{"compound": "rock-salt PbSe", "space_group": "Fm-3m", "system": "at 2 GPa", "method": "B3PW91", "calculated E_gap [eV]": 1.10, "experimental value": "PbSe (cubic, Fm-3m) at ambient pressure: band gap = 0.27 eV (300 K)"}
{"compound": "Sr2AuZn2Sb3", "space_group": "#194", "system": "at 0.5 GPa", "method": "GGA-PBEsol", "calculated E_gap [eV]": 0.00}
{"compound": "2H-indium monoarsenide", "system": "+1% uniaxial strain along [0001]", "method": "rMS-RPBEl", "calculated E_gap [eV]": 0.00, "experimental value": "InAs (wurtzite, P63mc): band gap = 0.48 eV (nanostructure, 10 K, polarized photocurrent spectroscopy)"}
{"compound": "1T-platinum(IV) selenide", "system": "-0.5% uniaxial strain along [11-20]", "method": "HSE06+D3(BJ)", "calculated E_gap [eV]": 0.00, "experimental value": "PtSe2 (1T, P-3m1): band gap = 0.62 eV (film, bilayer, scanning tunneling spectroscopy)"}
{"compound": "ordered In0.25Al0.75S", "space_group": "#186", "system": "+1% biaxial strain in the (0001) plane", "method": "N12-SX", "calculated E_gap [eV]": 2.21}
{"compound": "K4Au2PBi", "space_group": "Amm2", "system": "+2% uniaxial strain along [100]", "method": "DD-r²SCANH", "calculated E_gap [eV]": 1.81}
{"compound": "TaPt2Ni", "space_group": "Pmmn", "method": "GGA-PBEsol", "calculated E_gap [eV]": 0.00}
{"compound": "PbMg2ZnTe4", "space_group": "Pmm2", "system": "on the lattice of HgMg2ZnTe4", "method": "DD-PBE0", "calculated E_gap [eV]": 1.39}
{"compound": "C8H14O4", "space_group": "#1", "system": "at 1.5 GPa", "method": "MN12-SX", "calculated E_gap [eV]": 6.88}
{"compound": "zinc(II) iodide", "space_group": "#166", "method": "evGW@r²SCAN", "calculated E_gap [eV]": 3.62, "experimental value": "ZnI2 (I41/acd): band gap = 4.75 eV"}
{"compound": "ordered YSc0.5Al0.5N2", "space_group": "#25", "method": "HSE", "calculated E_gap [eV]": 1.31}
{"compound": "CoAuSn", "space_group": "#139", "system": "at 3 GPa", "method": "GGA-PBEsol", "calculated E_gap [eV]": 0.00}
{"compound": "ordered Sc0.5Ga0.5YN2", "space_group": "#65", "method": "B1WC", "calculated E_gap [eV]": 1.63}
{"compound": "body-centered cubic molybdenum", "system": "+2.4% uniaxial strain along [001]", "method": "HSE", "calculated E_gap [eV]": 0.00, "experimental value": "unstrained Mo (Im-3m): band gap = 0 eV (a metal, no gap)"}
{"compound": "H-type lanthanum pyrosilicate", "system": "-1.6% uniaxial strain along [010]", "method": "DD-RSH-CAM", "calculated E_gap [eV]": 8.66}
{"compound": "NpPd2Ge2", "space_group": "#139", "method": "BEEF-vdW", "calculated E_gap [eV]": 0.00}
{"compound": "LiHfPd2", "space_group": "#225", "method": "HSE", "calculated E_gap [eV]": 0.00}
{"compound": "Nb2TiMo", "space_group": "#123", "system": "+0.5% uniaxial strain along [001]", "method": "DFT-LDA", "calculated E_gap [eV]": 0.00}
{"compound": "PbHg3Te4", "space_group": "#215", "method": "BEEF-vdW", "calculated E_gap [eV]": 0.15}
{"compound": "NbMoIr6", "space_group": "P-6m2", "system": "+0.8% uniaxial strain along [1-100]", "method": "DFT-LDA", "calculated E_gap [eV]": 0.00}
{"compound": "Ir5Ni3", "space_group": "#119", "system": "-0.8% biaxial strain in the (001) plane", "method": "HSE", "calculated E_gap [eV]": 0.00}
{"compound": "In2NSb", "space_group": "#156", "method": "HSE", "calculated E_gap [eV]": 0.00}
{"compound": "SnTiVN4", "space_group": "#36", "method": "HISS", "calculated E_gap [eV]": 0.00}
{"compound": "NiPdIn2", "space_group": "#25", "method": "HSE12s", "calculated E_gap [eV]": 0.00}
{"compound": "CdSr2MnO5", "space_group": "#71", "method": "vdW-DF2", "remark": "not the ground state", "calculated E_gap [eV]": 0.15}
{"compound": "CaBi2TiO6", "space_group": "#146", "system": "at 4 GPa", "method": "GGA-PBEsol", "calculated E_gap [eV]": 2.83}
{"compound": "YFe2NiGa4", "space_group": "#166", "method": "HSE03", "calculated E_gap [eV]": 0.00}
{"compound": "MnCoPd2Ni2", "space_group": "#10", "method": "HISS", "remark": "doubtful: the cell isn't fully relaxed", "calculated E_gap [eV]": 0.00}
{"compound": "Sr3SnHf2O9", "space_group": "#123", "system": "at 1.5 GPa", "method": "GGA-PBEsol", "calculated E_gap [eV]": 3.18}
{"compound": "Mg2PtO4", "space_group": "Cmmm", "method": "PBE0-1/3", "calculated E_gap [eV]": 5.35}
{"compound": "YZrTiNi9", "space_group": "#160", "system": "-2% biaxial strain in the (0001) plane", "method": "HSE", "calculated E_gap [eV]": 0.00}
{"compound": "SnPbGe4Si10", "space_group": "#38", "system": "+1.5% biaxial strain in the (010) plane", "method": "evGW@r²SCAN", "calculated E_gap [eV]": 0.68}